Computed values

At the HSE06+D3(BJ) level, a Si dopant on an Al site (Si_Al) (next to 1 Al and 3 Te) in Al₂GaTe₃ (C2/m, no. 12) (site fraction 1/12) shows a calculated maximum bandgap in the neighbourhood of the Fermi energy of 1.774 eV and a calculated occupied-unoccupied gap of 0.000 eV.
According to HSE06, Rb₂Te₂Zn (Ibam, no. 72) has a calculated maximum bandgap in the neighbourhood of the Fermi energy of 2.859 eV and a calculated occupied-unoccupied gap of 2.859 eV.
According to mBEEF, a neutral Al monovacancy (V_Al) (site 3 of 6) in ordered AlAs₀.₅Sb₀.₅ (Pm, no. 6) (24-atom host supercell) (remark: doubtful) has a calculated maximum bandgap in the neighbourhood of the Fermi energy of 0.622 eV.
According to HSE06, Mg substituting for Ca in orthorhombic CaTiO3 (Pnma) (1 in 8) has a calculated maximum bandgap in the neighbourhood of the Fermi energy of 4.018 eV and a calculated occupied-unoccupied gap of 4.018 eV. Experiment gives undoped CaTiO3 (perovskite, Pnma) a band gap of 3.5 eV (approximate).
At the revM11 level, an Y dopant on a Mg site (Y_Mg) in magnesium aluminium oxide spinel (Fd-3m, no. 227) (site fraction 1/8) shows a calculated maximum bandgap in the neighbourhood of the Fermi energy of 9.240 eV and a calculated occupied-unoccupied gap of 0.000 eV.
According to HSE06, a Si dopant on a P site (Si_P) in InNa₃O₈P₂ (C2/m, no. 12) (site fraction 1/8) has a calculated maximum bandgap in the neighbourhood of the Fermi energy of 3.384 eV, a calculated occupied-unoccupied gap of 2.022 eV, a total spin moment per cell of 1 μB and a largest on-site spin moment of 0.695 μB.
At the GW (G₀W₀@r2SCAN) level, AgBiS₄Sn (Imma, no. 74) shows a calculated maximum bandgap in the neighbourhood of the Fermi energy of 0.841 eV and a calculated occupied-unoccupied gap of 0.841 eV.
According to HSE06, ordered Cd₀.₁₂₅Zn₀.₈₇₅O (Pmm2, no. 25) has a calculated maximum bandgap in the neighbourhood of the Fermi energy of 2.099 eV and a calculated occupied-unoccupied gap of 2.099 eV.
According to DD-PBE0, a neutral Rb monovacancy (V_Rb) in Br₆NaRb₂Rh (P-3m1, no. 164) (30-atom host supercell) (remark: doubtful: the k-mesh, or the interpolation on it, may be too coarse) has a calculated maximum bandgap in the neighbourhood of the Fermi energy of 1.690 eV and a calculated occupied-unoccupied gap of 1.690 eV.
According to r2SCAN0, BrCl₅Cs₂Ge (I4mm, no. 107) (remark: doubtful) has a calculated maximum bandgap in the neighbourhood of the Fermi energy of 3.996 eV.
At the HSE06 level, a neutral Al interstitial in GaAl7As4Sb4 (R3) (32-atom cell) shows a calculated maximum bandgap in the neighbourhood of the Fermi energy of 0.442 eV and a calculated occupied-unoccupied gap of 0.000 eV.
At the vdW-DF-cx level, Pt substituting for Zr (4-fold site) in Zr3GeO8 (I-42m) (1 in 12) shows a calculated maximum bandgap in the neighbourhood of the Fermi energy of 2.057 eV and a calculated occupied-unoccupied gap of 2.057 eV.
According to DD-r2SCANH, a neutral S monovacancy (V_S) (next to 1 Hg, 2 Mg and 1 Zn) in HgMg₂S₆Zn₃ (Cm, no. 8) (36-atom host supercell) has a calculated maximum bandgap in the neighbourhood of the Fermi energy of 3.687 eV and a calculated occupied-unoccupied gap of 3.687 eV.
According to HSE12s, CaF2 (Pnma) has a calculated maximum bandgap in the neighbourhood of the Fermi energy of 10.39 eV and a calculated occupied-unoccupied gap of 10.39 eV. Experimentally, CaF2 (fluorite, Fm-3m) has a band gap of 12.2 eV (low temperature).
At the HSE06 level, a N dopant on an O site (N_O) (4-fold site) in ordered Zr₀.₇₅Ti₀.₂₅O₂ (P-43m, no. 215) (3.12% N substitution) shows a calculated maximum bandgap in the neighbourhood of the Fermi energy of 3.325 eV, a calculated occupied-unoccupied gap of 0.723 eV, a total spin moment per cell of 1 μB and a largest on-site spin moment of 0.492 μB.
According to HSE06+D3(BJ), a neutral Se interstitial in Hf3Zr2S9Se (P3m1) (45-atom cell) has a calculated maximum bandgap in the neighbourhood of the Fermi energy of 0.944 eV and a calculated occupied-unoccupied gap of 0.944 eV.
At the HSE06 level, a neutral Na monovacancy (V_Na) in AlCa₃Na₃Sb₄ (P6₃mc, no. 186) (44-atom host supercell) shows a calculated maximum bandgap in the neighbourhood of the Fermi energy of 0.886 eV and a calculated occupied-unoccupied gap of 0.000 eV.
According to r²SCAN, a Ce dopant on a vanadium site (Ce_V) in zircon-type lanthanum orthovanadate (site fraction 1/6) (remark: doubtful: the cell isn't fully relaxed) has a calculated maximum bandgap in the neighbourhood of the Fermi energy of 1.953 eV and a calculated occupied-unoccupied gap of 0.000 eV. In experiments on undoped LaVO4 (monoclinic monazite, P21/c), the band gap is 3.5 eV (powder).
According to r2SCAN0, Au₂Ba₄O₈Sr (I4/mmm, no. 139) has a calculated maximum bandgap in the neighbourhood of the Fermi energy of 3.743 eV and a calculated occupied-unoccupied gap of 3.743 eV.
At the PBEsol level, a neutral Si antisite on the Ge site (Si_Ge) (4-fold site) in ordered SnGe₁.₅Si₀.₅N₄ (Imm2, no. 44) (28-atom host supercell) shows a calculated maximum bandgap in the neighbourhood of the Fermi energy of 0.945 eV and a calculated occupied-unoccupied gap of 0.945 eV.
According to HISS, a neutral Cl antisite on the Br site (Cl_Br) in a sheet of BrClZr (36-atom host supercell) has a calculated maximum bandgap in the neighbourhood of the Fermi energy of 1.670 eV and a calculated occupied-unoccupied gap of 1.670 eV.
At the HSE06 level, a C dopant on a Se site (C_Se) in chalcopyrite silver aluminium diselenide (site fraction 1/16) shows a calculated maximum bandgap in the neighbourhood of the Fermi energy of 1.415 eV and a calculated occupied-unoccupied gap of 0.755 eV. When undoped AgAlSe2 (chalcopyrite, I-42d) is measured, the band gap is 2.55 eV.
At the GW (G₀W₀@r2SCAN) level, B₃Ca₄LiN₆ (Im-3m, no. 229) shows a calculated maximum bandgap in the neighbourhood of the Fermi energy of 3.741 eV and a calculated occupied-unoccupied gap of 3.741 eV.
According to DD-r2SCANH, O₆PbSn₂Sr (Imm2, no. 44) has a calculated maximum bandgap in the neighbourhood of the Fermi energy of 3.495 eV and a calculated occupied-unoccupied gap of 3.495 eV.